DFT results

Task: estimate the PET-OMat-S (machine-learned potential) result for tetragonal PdNiGaAl (P4mm, #99).
Answer: lowest optical phonon at the zone centre (negative if imaginary) 96.05 cm⁻¹

Q: What does r²SCAN+D3(BJ) give for the δ′-NbN(11-20) surface (P63/mmc, #194) (t_film = 6.0 Å)?
A: The density of states within about 0.2 eV of the Fermi level is 0.552 states/eV per atom.

Task: estimate the PBE result for Mg4Cu3AuSn4 (P-43m).
Answer: volume 21.0 Å³/atom

Task: estimate the PBEsol result for P substituting for S in ZrSiS (Cmme) (under +1.6% of biaxial strain in the (110) plane, 1 in 8).
Answer: substitution energy 1.04 eV

Task: estimate the PBEsol result for a neutral magnesium vacancy (V_Mg) (site 1 of 3) in orthorhombic ordered Mg0.5Cd0.5S0.5Se0.5 (Pmm2, #25) (24-atom supercell).
Answer: mean outward shift of the defect site's first shell of neighbours -0.245 Å and largest shift of a host atom 0.255 Å

Q: What does PBEsol give for the (100) surface of In (I4/mmm) (10.1 Å film)?
A: The work function is 3.83 eV.
In the lab, In (I4/mmm) shows a work function of 4.12 eV.

Task: estimate the LDA (VWN) result for the CsCl-type IrGa(1 1 0) surface (t_film = 10.8 Å) (remark: doubtful: it includes the strain energy of another functional's geometry).
Answer: surface energy 1.61 J/m2

Q: What does PBEsol give for orthorhombic W2CrMoO12 (Amm2, #38)?
A: The volume is 13.6 Å³/atom.

Task: estimate the LDA result for a (001) surface slab of Sr2VO4 (thickness of about 13 Å, with substitution of the outermost Sr by Ba).
Answer: computed band gap 0.00 eV

Task: estimate the PBE result for normal spinel Mg2SnO4.
Answer: energy of formation -2.23 eV/atom

Q: What does r²SCAN give for a sheet of Pb8Se5S3?
A: The ionization energy is 4.61 eV.

Task: estimate the vdW-DF-cx result for a lanthanum dopant on a barium site (La_Ba) (5-fold site) in hexagonal Ba5Al5Pb (P-6m2, #187) (1/15 substitution).
Answer: density of states within about 0.4 eV of the Fermi level 0.438 states/eV per atom

Task: estimate the rev-vdW-DF2 result for a nanosheet of rhombohedral Ti2Te2P (R-3m, #166) (1L).
Answer: cleavage energy 0.38 J/m2

Task: estimate the HSE06@PBE result for tetragonal ZnO (P42/mnm, #136).
Answer: computed band gap 2.59 eV
Experiment gives ZnO (phase not stated) a band gap of 3.35 eV (bulk literature value).

Task: estimate the TPSS result for Hf4TaNb3Re4 (P2/m).
Answer: density of states within about 0.4 eV of the Fermi level 0.531 states/eV per atom

Q: What does PBE give for Ag9Au5 (P3m1) (remark: doubtful)?
A: The density of states within about 0.4 eV of the Fermi level is 0.280 states/eV per atom.